Computed values

InGaAl3Sb5 [R3m], +1.5% biaxial strain in the (0001) plane
functional: HSE06 hybrid DFT
computed band gap: 0.73 eV

chromium manganese iodide (CrMn2I6) [#12], +1% isotropic strain within the (001) plane
functional: HSE06 hybrid DFT
computed band gap: 1.99 eV

CsHTe [P21/m], at 2 GPa
functional: HSE06 hybrid DFT
computed band gap: 2.36 eV

NbHfCaNaO6 [#216]
functional: HSE06@PBE
computed band gap: 4.44 eV

cubic LaAlO3 [Pm-3m]
functional: AM05
computed band gap: 3.42 eV
expt.: LaAlO3 (R-3c): band gap 5.6 eV (single crystal, optical measurement)

Y2PbC [P63/mmc], on the lattice of Y2SnC
functional: HSE06 hybrid DFT
computed band gap: 0.00 eV

Al2NbW5 [Cmmm]
functional: HSE06 hybrid DFT
computed band gap: 0.00 eV

Co3Ni [Pmmn]
functional: HSE06 hybrid DFT
computed band gap: 0.00 eV

ZrMo3S2Te6 [P3m1]
functional: DFT-LDA
computed band gap: 0.00 eV

lithium bismuth selenide (Li3BiSe4) [#139]
functional: HSE06 hybrid DFT
computed band gap: 0.00 eV

calcium rhodium cobalt phosphide (CaRhCoP2) [#119]
functional: HSE06 hybrid DFT
computed band gap: 0.00 eV

CuIn2Bi [R3m], +2.4% biaxial strain in the (0001) plane, other dimensions held
functional: r2SCAN meta-GGA
computed band gap: 0.00 eV

D022 Pd3Ta, +0.5% isotropic strain within the (110) plane
functional: MS-PBEl
computed band gap: 0.00 eV

Fe2AgGa3 intermetallic [#123], with the lattice vectors of Fe2AgAl3
functional: optPBE-vdW
computed band gap: 0.00 eV

lead zinc sulfide (PbZn2S3) [#156]
functional: GLLB-SC
computed band gap: 2.16 eV

vanadium zirconium sulfide (VZrS4) [#82]
functional: HSE06 hybrid DFT
computed band gap: 1.61 eV